DFT results

| compound | symmetry | system | functional | remark | calculated smallest direct gap [eV] | observed |
|---|---|---|---|---|---|---|
| lithium indium oxide | Cmmm | - | HSE06@PBE | - | 2.782 | - |
| Ba₂ZnS₃ | Pnma | (001) in-plane biaxial strain of -0.5% | WC | - | 1.944 | unstrained Ba2ZnS3 (Pnma): band gap = 3.18 eV (powder, optical absorption spectrum) |
| CsSrCl3 | Cmcm | +1.5% biaxial strain in the (100) plane | HSE06@PBE | - | 6.707 | - |
| ordered In₀.₅Ga₀.₅P | P4̄m2 | in the InGaAs₂ lattice | HSE06 hybrid DFT | - | 1.285 | unstrained In0.5Ga0.5P (alloy, F-43m): band gap = 1.9 eV (295 K) |
| α-germanium nitride | - | (0001) in-plane biaxial strain of +1% | HSE06@PBE | - | 3.779 | - |
| ordered W₀.₅Mo₀.₅S₂ | - | atomically thin sheet | HSEsol | doubtful: the step to a band edge, which was taken from another method's bands, may not hold here | 0.325 | - |
| silver sulfide | Cmcm | (001) in-plane biaxial strain of -1.5% | HSE06 hybrid DFT | - | 2.265 | unstrained Ag2S (monoclinic phase I (distorted anti-PbCl2 type), P21/c): band gap = 0.9 eV (synchrotron IR transmission) |
| orthorhombic tridymite (silica) | C222₁ | - | GW (G0W0 from PBE) | - | 8.659 | SiO2 (P42/mnm): optical gap = 8.75 eV (single crystal, 290 K, optical absorption threshold) |
| SnGeO4 | P-421m | +3.38% shear strain between [100] and [001] | PBE+D3 | - | 0.198 | - |
| KH₂PO₃Te | Cm | ε_[010] = +2.4%, uniaxial | HSE06@PBE | - | 4.141 | - |
| silver nitrate | R3m | - | HSE06@PBE | - | 4.170 | - |
| Ba₂PCl | R3̄m | - | GLLB-SC | - | 2.575 | - |